DFT results

At the HSE06 level, hexagonal CdAgZn [P$\bar{6}$m2] shows a θ$_D$ from the mean sound velocity of 228.3 K. At the PBEsol level, Cu3N [Pm-3m] shows an average volume per atom of 13.3 Å3/atom. Experiment gives it a volume of 13.87 Å³/atom (diffraction). According to PET-MAD-S 1.6+D3(BJ) (machine-learned potential), orthorhombic YTeBr [Pmmn] has a formation enthalpy of -1.99 eV per atom. At the SG4 level, CaGeF6 [Fm-3m] (at 4 GPa) shows a static ε$_r$ of 4.6. According to HSE06, rhombohedral Sr$_2$MgN$_6$C$_6$O$_6$ [R$\bar{3}$] has a formation enthalpy of -1.25 eV per atom. At the LDA level, trigonal In$_5$GaP$_5$As [P3m1] (remark: doubtful: the gap is so narrow that the bands may be crossed or inverted) shows a theoretical band-gap energy of 0.04 eV. At the PBEsol level, tetragonal CdSnBi$_2$ [I$\bar{4}$2d] shows a B$_0$ of 37 GPa. At the MS-B86bl level, trigonal Zn$_3$Ga$_2$ [P$\bar{3}$m1] shows an average volume per atom of 17.5 Å3/atom.